Task: estimate the PBEsol result for AuCu₄Rh (Pmmm) (biaxial ε∥ = -3%, (001) plane).
Answer: volume per atom 12.7 Å³/atom

Q: What does r2SCAN+SOC give for Ge₃Sc₅ (P6₃/mcm)?
A: The volume per atom is 20.1 Å³/atom.

Task: estimate the PBEsol result for NpSi₂ (C2/c) (biaxial ε∥ = +3%, (010) plane).
Answer: volume per atom 18.5 Å³/atom

Q: What does r²SCAN give for Ti3ZrBi2P2 (P-6m2) (at 10 GPa)?
A: The volume per atom is 18.2 Å³/atom.

Task: estimate the PBEsol+D3 result for In₂S₃Te₂ (C2/m) (remark: doubtful: it relaxed to a cell whose proportions differ from the given one's by over 8%).
Answer: volume per atom 26.3 Å³/atom

Q: What does PBEsol give for Mg2Pb3S4Se (Imm2)?
A: The volume per atom is 30.1 Å³/atom.

Task: estimate the GFN1-xTB (tight binding) result for HfN₄Ti₂V (R3m) (remark: doubtful: it relaxed to a cell whose proportions differ from the given one's by over 8%).
Answer: volume per atom 8.9 Å³/atom

Task: estimate the PET-OMat-S (machine-learned potential) result for ordered CuGeS₀.₅Se₁.₅ (I4/mmm) (at 4 GPa).
Answer: volume per atom 17.9 Å³/atom

Q: What does r²SCAN give for ordered TaNiAl₀.₅In₀.₅ (P4̄m2)?
A: The volume per atom is 16.6 Å³/atom.

Q: What does r²SCAN give for AlSiTa (P2₁/m) (biaxial ε∥ = +1.5%, (010) plane)?
A: The volume per atom is 15.6 Å³/atom.

Q: What does HSE06 give for O₄TiZn₂ (P4₃22) (biaxial ε∥ = -0.75%, (001) plane)?
A: The volume per atom is 10.8 Å³/atom.
Experiment gives unstrained O4TiZn2 (P4322) a volume of 10.81 Å³/atom (diffraction).

Q: What does r²SCAN give for InAl3SbAs3 (P3m1)?
A: The volume per atom is 25.8 Å³/atom.